Computed values

SOGGA predicts that Ge2SnSi3C6 (No. 1) has an atomic volume of 12.0 Å^3/atom.
rigid-ion Morse (force field) predicts that Sr2ZrTiO6 (C2/m) has an atomic volume of 13.1 Å^3/atom.
PET-OMat-S (machine-learned potential) gives CsCrS2 (Immm) (remark: doubtful: it relaxed to a cell whose proportions differ from the given one's by over 8%) an atomic volume of 29.9 Å^3/atom.
DFT (r2SCAN) predicts that ZnBi2O4 (No. 12) has an atomic volume of 15.3 Å^3/atom.
r²SCAN+rVV10 predicts that Ni4ZnGaN2 (No. 187) has an atomic volume of 10.4 Å^3/atom.
DFT (r2SCAN) predicts that NiAgGa4 (No. 123) ([001] axis strained uniaxially by -1%) has an atomic volume of 16.8 Å^3/atom.
PET-OMat-S (machine-learned potential) gives Ga2SSe2 (No. 109) (pressure: 2 GPa) an atomic volume of 26.8 Å^3/atom.
DFT (r2SCAN) predicts that ordered In0.25Al0.75Sb0.25As0.75 (No. 156) (+1% equibiaxial strain in (0001)) has an atomic volume of 26.2 Å^3/atom.
CHGNet 0.3.0+D3(BJ) (machine-learned potential) predicts that BiH3 (No. 40) (remark: doubtful: it relaxed to a cell whose proportions differ from the given one's by over 8%) has an atomic volume of 12.5 Å^3/atom.
DFT (PBEsol) predicts that ScHf3C2Te2 (P-3m1) (P-3m1 order with 0% unlike pairs) has an atomic volume of 17.2 Å^3/atom.
DFT (r2SCAN) gives BaGe7P12 (R-3) (+2% biaxial strain in the (0001) plane) an atomic volume of 22.5 Å^3/atom.
DFT-LDA predicts that Ga2In2As3Sb (P3m1) has an atomic volume of 26.6 Å^3/atom.
MACE-MPA-0 (machine-learned potential) gives TiPtIn (No. 189) an atomic volume of 18.0 Å^3/atom.
DFT (PBEsol) gives Mn14CrCo (P4/mmm) (at 12 GPa) an atomic volume of 10.0 Å^3/atom.
Stillinger-Weber (force field) predicts that Hg3S2Se (No. 186) (+3% equibiaxial strain in (0001)) has an atomic volume of 26.9 Å^3/atom.
HISS predicts that MnCo2Ge (Fm-3m) (remark: doubtful) has an atomic volume of 13.8 Å^3/atom.
DFT (PBEsol) gives LaScAl2O6 (No. 164) ([11-20] axis strained uniaxially by +1%) an atomic volume of 11.8 Å^3/atom.
PET-OMAD-S (machine-learned potential) gives ordered Mg0.5Zn0.5S0.5Se0.5 (No. 160) an atomic volume of 22.4 Å^3/atom.
PET-OMat-S (machine-learned potential) gives Ba2MnO3 (No. 164) (pressure: 16 GPa) an atomic volume of 15.6 Å^3/atom. Experiment gives Ba2MnO3 (Cc) at ambient pressure a volume of 17.88 Å³/atom (diffraction).
PET-MAD-S 1.6 (machine-learned potential) predicts that B13P2 (R-3m) has an atomic volume of 9.0 Å^3/atom.
DFT (r2SCAN) gives Cr2ZrTi2CN4 (No. 44) an atomic volume of 10.0 Å^3/atom.
DFT (r2SCAN) gives RbCrSe2 (No. 166) (ferromagnetic alignment) an atomic volume of 24.8 Å^3/atom.
rev-vdW-DF2 predicts that Hf4SnS9Se (No. 156) (pressure: 4 GPa) has an atomic volume of 20.6 Å^3/atom.
GFN1-xTB (tight binding) predicts that zirconium disulfide (ZrS2) (No. 194) (remark: doubtful: it relaxed to a cell whose proportions differ from the given one's by over 8%) has an atomic volume of 21.2 Å^3/atom.